DFT results

According to r2SCAN, Hf2TaNi4 (space group I4/mmm, no. 139) has an atomic volume of 14.7 Å³/atom.
According to r2SCAN, BaFe2Se2S2 (space group C2/m, no. 12) has an atomic volume of 24.7 Å³/atom.
At the r2SCAN level, PdTc(SO4)3 (space group R-3) shows an E_f of -1.27 eV/atom.
According to PET-OMAD, Reuss's bound at 300 K (on a structure that the potential relaxed and DFT didn't), scandium fluoride (space group Fd-3m, no. 227) has a Reuss bulk modulus at 300 K from a machine-learning interatomic potential of 47 GPa. In the lab, ScF3 (Pm-3m) shows a bulk modulus of 60 GPa (powder, high-pressure diffraction in silicone oil).
At the r2SCAN+rVV10 level, Fr4IBr3 (space group Im-3m, no. 229) shows a ρ_calc of 6.05 g/cm3 and a decomposition energy ΔEd (compound minus competing phases) of 15 meV/atom.
At the HSE06 level, MoF3 (space group Pm-3m) shows an atomic volume of 17.0 Å³/atom. Measurements on it find a volume of 14.81 Å³/atom (diffraction).
According to PBE, Y2Hf3Zr2O13 (space group P1, no. 1) has a calculated bandgap of 4.11 eV.
According to r2SCAN, FeNiBe2 (space group I4/mmm, no. 139) has a largest local moment of 2.33 μB and a magnitude of the spin polarization at the Fermi level of 7 %.
According to r2SCAN, Ni3Sn-type Ti3In has a shear modulus G of 49 GPa and an elastic modulus of 130 GPa.
At the r2SCAN level, Ti2Ni2In (space group P4/mbm, no. 127) shows a shear modulus G of 73 GPa and an elastic modulus of 188 GPa.
According to PBE, sodium thiocyanate (space group Pnma, no. 62) has a ρ_calc of 1.68 g/cm3, a decomposition energy ΔEd (compound minus competing phases) of 67 meV/atom and a cohesive energy of 4.68 eV/atom. Experiment gives NaSCN (Pnma) a density of 1.73 g/cm³.
At the r2SCAN level, PdCu4 (space group I4/m) shows a shear modulus G of 50 GPa and an elastic modulus of 137 GPa.